mBJ gives calcite-type scandium borate a calculated smallest direct gap of 5.399 eV.

GGA-PBEsol predicts that cadmium metasilicate (No. 155) has a density of 6.117 g/cm³, a mean distance to the nearest neighbour of 1.895 Å, a lattice constant a of 5.239 Å, a lattice constant c of 12.91 Å and a mean distance from the Si site to its 6 nearest neighbours of 1.839 Å. In the lab, CdSiO3 (orthorhombic) shows a density of 4.93 g/cm³ (298 K).

GGA-PBEsol predicts that Ba$_2$TiPbO$_6$ (barium titanium lead oxide) (No. 99) has an energy of formation of -2.5 eV per atom.

GGA-PBE gives SrCu2B2O6 (I4/mcm) (+3% biaxial strain in the (100) plane, other dimensions held) (remark: not the ground state; doubtful) a net moment of 0.0 μB per atom.

GGA-PBEsol gives Y$_6$CoBr$_{10}$ (yttrium cobalt bromide) (No. 2) (-2% [100] uniaxial strain) (remark: doubtful: the cells may differ in a second way, such as a distortion that only some of them made, so their differences needn't come from the stated change) a mean transverse strain of 0.201 %.

GGA-PBEsol gives O3-type sodium chromite (keeping the NaMoO$_2$ lattice) a net moment of 0.8 μB per atom.

HSE06@PBE predicts that GaAlO$_3$ (gallium aluminum oxide) (No. 161) (-1% [0001] uniaxial strain) has a calculated smallest direct gap of 5.413 eV. In the lab, GaAlO3 (alloy, R-3c) shows a band gap of 6.45 eV (film, XPS energy-loss onset).

MACE-MPA-0+D3(BJ) (machine-learned potential) gives BiIn2GaO6 (R3) a lowest optical phonon at the zone centre (negative if imaginary) of 105.5 cm⁻¹.